Calculated properties

Compound	Space group	System	experiment	Theory	Remark	Result
Ga4SrO7	C2/c	-	-	DFT-HSE06	-	calculated direct band gap 4.346 eV
BaZnO2	Cmcm	-1.5% biaxial strain in the (001) plane, other dimensions held	-	GLLB-SC	-	calculated direct band gap 4.650 eV
Ag2CaS2	P-3m1	-	-	r2SCAN50	-	calculated direct band gap 4.477 eV
Cs2InAs	Amm2	-	-	DFT-HSE06	-	calculated direct band gap 0.681 eV
In4RbI5	I4/m	+2.25% isotropic strain within the (001) plane	-	PBE0+SOC	-	calculated direct band gap 3.125 eV; elastic strain energy 4.242 meV/atom; mean in-plane stress σ∥ (positive = tensile) 0.611 GPa
SnTiO4	Cmmm	using the HfSnO4 cell parameters	-	DFT-HSE06	-	calculated direct band gap 2.963 eV
MgSiO3	R3c	-	MgSiO3 (enstatite, Pbca): band gap = 8.8 eV (300 K, normal-incidence specular reflectance)	DFT-HSE06	-	calculated direct band gap 7.663 eV
In3Al4P3As4	R3m	-	-	DFT (LDA)	-	calculated direct band gap 0.861 eV
SnPbK2Sb2	P3m1	-	-	HSE12s	-	calculated direct band gap 0.649 eV
InYF6	Fm-3m	-	-	DFT-HSE06	-	calculated direct band gap 8.278 eV
yttrium tantalate	I4_1/amd	-	YTaO4 (C2/c): band gap = 5.0 eV (transmittance)	LAK	-	calculated direct band gap 5.077 eV
Y3Sc2In2N7	R-3m	-	-	r2SCAN+D3(BJ)-ATM	-	calculated direct band gap 1.564 eV
FeSi-type RuSi	P213	+2.25% biaxial strain in the (001) plane, other dimensions held	unstrained RuSi (P213): band gap = 0.31 eV (activated resistivity)	DFT-HSE06	-	calculated direct band gap 0.835 eV; elastic strain energy 20.14 meV/atom; mean in-plane stress σ∥ (positive = tensile) 10.73 GPa
MgSr5S6	C2/m	using the Ca5MgS6 cell parameters	-	DFT-r2SCAN	-	calculated direct band gap 3.094 eV
Al2GaP2N	Imm2	-	-	GW (G0W0 from r2SCAN)	-	calculated direct band gap 1.890 eV
As2Se3	C2/m	+3% uniaxial strain along [100]	unstrained As2Se3 (phase not stated): smallest direct gap = 2.0 eV (single crystal, 300 K, optical absorption)	HSE06+D3(BJ)	-	calculated direct band gap 1.107 eV; elastic strain energy 2.779 meV/atom; applied uniaxial stress (σ > 0 for tension) 1.199 GPa
InIrNbLi	F-43m	-	-	HSEsol	-	calculated direct band gap 1.606 eV
ZnMg2O3	I4/mmm	+2.4% [110] uniaxial strain	-	DFT-HSE06	-	calculated direct band gap 5.051 eV
strontium nitride chloride	R-3m	-	-	DFT-HSE06	-	calculated direct band gap 2.928 eV
In4CdP4Se	R3m	strained +3.6% in shear between [1-100] and [11-20]	-	PBE0+SOC	-	calculated direct band gap 1.726 eV; elastic strain energy 3.750 meV/atom; shear stress component 1.274 GPa
ordered RbLiTe0.5Se0.5	Imma	+2% strain along [001], no Poisson relaxation	-	DFT-HSE06	-	calculated direct band gap 2.997 eV; elastic strain energy 0.942 meV/atom; applied uniaxial stress (σ > 0 for tension) 0.486 GPa
RbTaSe2	P-6m2	-	-	DFT-HSE06	-	calculated direct band gap 1.281 eV
1T-tin disulfide	-	strained +3.6% in shear between [0001] and [11-20]	unstrained SnS2 (CdI2 type (C6), P-3m1): smallest direct gap = 2.88 eV (direct transition, optical absorption)	r2SCAN+D3(BJ)	-	calculated direct band gap 2.228 eV
Bi2Sr2O2S3	C2/m	-	-	RS-DDH	-	calculated direct band gap 2.298 eV
strontium titanate	P2_1/m	-	SrTiO3 (cubic perovskite, Pm-3m): smallest direct gap = 3.77 eV (single crystal, 300 K, spectroscopic ellipsometry)	CAM-B3LYP	-	calculated direct band gap 9.047 eV
SrGeF6	Fm-3m	-2.4% biaxial strain in the (111) plane	-	DFT-HSE06	-	calculated direct band gap 8.717 eV; elastic strain energy 2.654 meV/atom; mean in-plane stress σ∥ (positive = tensile) -0.946 GPa
K5H4F	R-3m	strained +2.4% in shear between [0001] and [11-20]	-	DFT (LDA)	-	calculated direct band gap 3.279 eV
ordered CuIn0.5Ga0.5O2	P2/m	-	-	WC	-	calculated direct band gap 0.620 eV
Cu3PSe4	P-43m	-1% biaxial strain in the (001) plane	unstrained Cu3PSe4 (Pmn21): band gap = 1.35 eV (optical band gap)	DFT-HSE06	doubtful	calculated direct band gap 0.674 eV
AuLaBaS3	Cmcm	-	-	DD-r2SCANH	-	calculated direct band gap 3.084 eV
ordered In0.25Ga0.25Al0.5N	Cm	-	-	DD-r2SCANH	-	calculated direct band gap 3.526 eV
Mg3ZnO2S2	C2	-	-	r2SCAN-L	-	calculated direct band gap 2.665 eV